First-principles data

crystal; symmetry; system; functional; volume [Å³/atom]; measured
thortveitite-type Ca2As2O7; -; -; DFT (PBEsol); 14.3; -
Ge2SiC; No. 160; at 12 GPa; DFT (PBE); 14.2; -
Co3Pt2Cu3; No. 115; +1.5% uniaxial strain along [001]; MACE-MPA-0 (machine-learned potential); 12.7; -
ordered Sn0.5Si0.5O2; No. 3; -1% biaxial strain in the (001) plane; DFT (PBEsol); 14.6; -
L10 NiFe; P4/mmm; +1.2% biaxial strain in the (001) plane; MEAM (force field); 11.7; unstrained NiFe (P4/mmm): volume 11.49 Å³/atom (diffraction)
ordered Hf0.8Zr0.2N; No. 71; +0.5% biaxial strain in the (001) plane; r2SCAN meta-GGA; 11.7; -
HfZrSiO6; No. 156; -; SevenNet-0 (machine-learned potential); 10.1; -
Ti8CN3; C222; +2.4% biaxial strain in the (001) plane; PET-MAD-S 1.6 (machine-learned potential); 13.1; -
Sr2LaNbO6; No. 25; +1.5% biaxial strain in the (001) plane; PET-OMat-S (machine-learned potential); 18.3; -
ordered Ga0.5Al0.5P; No. 160; -; DFT (PBEsol); 20.3; -
rutile SnO2; P42/mnm; -; DFT (PBE); 12.5; volume 11.91 Å³/atom (diffraction)
alarsite (AlAsO4); -; -; SevenNet-l3i5 (machine-learned potential); 14.5; volume 13.68 Å³/atom (diffraction)
LaZnAsO; No. 129; at 4 GPa; PET-OMat-S (machine-learned potential); 18.3; -
β-PbO2; -; -1% uniaxial strain along [001]; SevenNet-l3i5 (machine-learned potential); 14.7; unstrained PbO2 (P42/mnm): volume 13.88 Å³/atom (diffraction)
ordered NbS0.5Se1.5; No. 156; -; PBE+D3(BJ); 20.6; -
Pt3Pd5Ge8; No. 6; +1% biaxial strain in the (100) plane; DFT (PBE); 16.9; -
calcite-type NaNO3; -; -; DFT (PBE); 13.1; volume 12.48 Å³/atom (293 K, diffraction)
Sr3ScNiO6; No. 167; -; PBE+U; 13.7; -
Pb2TiSnO6; No. 99; -3.6% uniaxial strain along [001]; MACE-MPA-0 (machine-learned potential); 13.6; -
zincblende Si0.5Ge0.5; -; -; RPBE; 22.3; -
HfTiZr2O8; P-42m; -1% uniaxial strain along [001]; PET-OMAD-S (machine-learned potential); 10.6; -
ordered Cd0.5Zn0.5Se0.5S0.5; No. 25; -; r2SCAN meta-GGA; 23.9; -
HfZrTiN3; No. 164; P-3m1 order with 33% unlike pairs; DFT (PBEsol); 10.8; -
B2 ScAl; No. 221; -1% biaxial strain in the (001) plane; optB88-vdW; 19.1; -
Hg2Mg3S2Se3; R3m; -; DFT (PBEsol); 25.8; -
Ga2SbI; No. 187; -; DFT-LDA; 31.8; -
ordered Sr0.5Ca0.5RuO3; No. 121; at 12 GPa; PET-OMat-S (machine-learned potential); 11.3; -
LiBaLaHf3O9; No. 156; -; MACE-MPA-0 (machine-learned potential); 14.3; -
ZnS; P63mc; -2% biaxial strain in the (0001) plane; Stillinger-Weber (force field); 19.4; unstrained ZnS (16-layer polytype, P63mc): volume 19.78 Å³/atom (diffraction)
ordered PbSe0.5Te0.5; No. 6; +3% biaxial strain in the (010) plane; PET-MAD-S 1.6 (machine-learned potential); 33.8; -
2H-WSe2; -; +1.2% biaxial strain in the (0001) plane; vdW-DF-C09; 20.7; unstrained WSe2 (P63/mmc): volume 20.15 Å³/atom (diffraction)
Ca3AsBi; No. 221; -; r²SCAN+rVV10; 33.1; -